monoclinic In3S4SbTe2 (Cm), -0.8% uniaxial deformation along [001] / PET-OMAD-S+D3(BJ) (machine-learned potential) / atomic volume: 28.8 Å³/atom
Ti2Co2Cu2PbAl (P-4m2) / LDA / calculated band gap: 0.00 eV
tetragonal Cu6Fe2S8Zr (P-4m2) / r²SCAN (remark: not the ground state; doubtful: the average over energy may be far from the value at the Fermi level itself, and can even change the other way) / DOS near E_F (about ±0.4 eV): 0.469 states/eV per atom
Ni5CuP (P4/mmm) / PBEsol / E_f: -0.24 eV/atom
tetragonal AuCsSe2 (P4/mbm) / r²SCAN / atomic volume: 33.0 Å³/atom
trigonal F2NiO6Te2 (P-3) / HSE06 / calculated band gap: 2.38 eV
CuInSi2O6 (R3), +0.5% biaxial strain in the (0001) plane / PBEsol / energy relative to the unstrained structure: 0.589 meV per atom / mean in-plane stress (negative in compression): 2.229 GPa
orthorhombic CSe2 (Cmce) / MS-B86bl / strong-absorption edge at α = 10 × 10⁴ cm⁻¹: 2.550 eV / power reflection coefficient at 589 nm: 24.52 % / refractive index at 589 nm: 2.962 / extinction coefficient κ (λ = 589 nm): 0.000 / refractive index at 193 nm: 1.362 / extinction coefficient κ (λ = 193 nm): 0.481
trigonal In3Pd4Y2 (P-3m1) / AM05 (remark: doubtful: it includes the strain energy of another functional's geometry) / E_f: -0.71 eV/atom
Mo3WO12 (Cm), +1% biaxial strain in the (001) plane / HSEsol / calculated minimum vertical band gap: 3.090 eV
monoclinic ordered Sc2S0.5Se0.5Te2 (Cm) / rVV10 / E_f: -1.35 eV/atom
monoclinic Fe3Ni7 (C2/m), +3% biaxial strain parallel to (001) / PBEsol / magnetic moment: 1.28 Bohr magnetons per atom; vs observed: unstrained Fe0.3Ni0.7 (alloy, Fm-3m): saturation moment per atom 1.26 μB (magnetisation)
Ti6AgIn (Pm-3), at 1.5 GPa / HSE06 / atomic volume: 17.1 Å³/atom
HfTiW2Si4 (Pmmm) / PBEsol / DOS near E_F (about ±0.2 eV): 0.521 states/eV per atom
tetragonal ordered Tl2Cd0.5Hg0.5SiS4 (P-42m) / r²SCAN / calculated band gap: 1.45 eV
cubic AgPd7 (Fm-3m) / GFN1-xTB (tight binding) / G_Hill: 16.00 GPa / E_Hill: 46.29 GPa / c11: 150.7 GPa / c12: 141.0 GPa / c44: 33.58 GPa / Hill-averaged Poisson ratio: 0.447
tetragonal BaFGaO4Sr2 (I4/mcm) / LDA (remark: doubtful: it includes the strain energy of another functional's geometry) / E_f: -3.06 eV/atom
Zr2TiPtS8 (P2/m), +1.2% uniaxial strain along [010] / mBEEF / calculated band gap: 0.80 eV
β-Li3TaO4 (C2/c), -2% uniaxial strain along [100] / HSE06 / cell parameter a: 8.324 angstrom / b-axis lattice constant: 8.555 angstrom / unit-cell parameter c: 9.298 angstrom / ρ: 5.957 g/cm3 / mean NN distance: 1.970 angstrom / minimum distance from Li to its nearest neighbors: 2.020 angstrom; vs observed: Li3TaO4 (C2/c): a = 8.508, b = 8.516, c = 9.338 Å (diffraction, on the paper's own axes)
defect chalcopyrite HgGa2Se4 (I-4) / PBEsol / average electron effective mass: 0.10 m_0
tetragonal In2RhV5 (P-4m2), +4.5% shear, axes [100] and [001] / r²SCAN / DOS near E_F (about ±0.2 eV): 0.625 states/eV per atom / energy relative to the unstrained structure: 3.945 meV per atom / τ: 1.951 GPa
Fe2PtMnNi4 (P4/mmm) / r²SCAN / atomic volume: 12.0 Å³/atom
trigonal ordered Ta0.5Nb0.5Co2 (P-3m1) / AM05 / DOS near E_F (about ±0.4 eV): 1.452 states/eV per atom / electron spin polarization in an energy window around E_F: -3.44 % / largest local magnetic moment (spin contribution): 0.244 μ_B
Ir5Zn3 (Cmmm) / HSE06 (remark: doubtful: it includes the strain energy of another functional's geometry) / E_f: -0.02 eV/atom